Simulation summary

According to rVV10, monoclinic C6H7N3OS (#14) (at 4 gigapascals) (remark: doubtful: the cell isn't fully relaxed) has a volume of 9 Å³/atom. Experimentally, C6H7N3OS (P21/c) at ambient pressure has a volume of 9.96 Å³/atom (294 K, diffraction).
At the LDA level, cubic Pd7Fe (#225) ((110) biaxial strain, ε = +1.5%) shows a volume of 14 Å³/atom.
According to PBEsol, monoclinic ZnCaAs (#12) (remark: doubtful) has a mean electronic relative permittivity of 13.08 and a long-wavelength refractive index (mean over directions) of 3.617.
According to r2SCAN, orthorhombic Pt6TaHf2Sc3 (#65) has a density of states within about 0.4 eV of the Fermi level of 0.755 states/eV per atom.
At the r2SCAN level, BaIn6Pb2 (P4/mmm) shows a formation energy of -0.2 eV/atom.
According to HSE06, Ru3Pt2Ni (C2/m) has a density of states within about 0.2 eV of the Fermi level of 0.870 states/eV per atom.
At the PBEsol+DMFT level, trigonal Ti4Si2CN (#164) shows a largest lasting moment of a d shell in the paramagnet of 0.075 μB, a largest instantaneous moment of a d shell of 1.567 μB and a mass enhancement of the quasiparticles of 1.136.
At the CHGNet 0.3.0 (machine-learned potential) level, tetragonal Mn6C2O (#136) (remark: without LO-TO splitting) shows a highest zone-center phonon of 680 cm-1.
According to HSE06, HfNbS4 (P-3m1) has a density of states within about 0.4 eV of the Fermi level of 0.286 states/eV per atom.
At the r2SCAN level, In2Sn7 (P-31m) (-0.5% biaxial strain in the (0001) plane) shows a lattice constant a of 5.762 Å, a lattice constant c of 8.476 Å, a density of 7.227 g/cm³, a mean distance to the nearest neighbour of 3.318 Å, a shortest distance from In to its first shell of neighbours of 3.327 Å and a longest distance from In to its first shell of neighbours of 3.452 Å.
At the PBEsol level, tetragonal WO3 (#113) (-2.4% [001] uniaxial strain) shows an electron effective mass of 0.40 m_e. In the lab, unstrained WO3 (P21/c) shows an electron mass of 0.9 m_e (298 K, approximate value).
At the mTASK level, orthorhombic HgPbSe2 (#62) (remark: doubtful) shows a hole mass (harmonic mean over directions) of 0.481 m_e.
According to r2SCAN, hexagonal MoVP2 (#194) (at the lattice parameters of MnMoP2) has a mean distance to the nearest neighbour of 2.394 Å and a mean distance from the V site to its 6 nearest neighbours of 2.379 Å.
According to BLYP, cubic BaRbP (#216) has a volume of 42 Å³/atom.
At the vdW-DF2 level, MgY2O4 (Cmce) shows a volume of 13 Å³/atom.
According to r2SCAN, cubic PbPdTi (#216) has a formation energy of -0.4 eV/atom.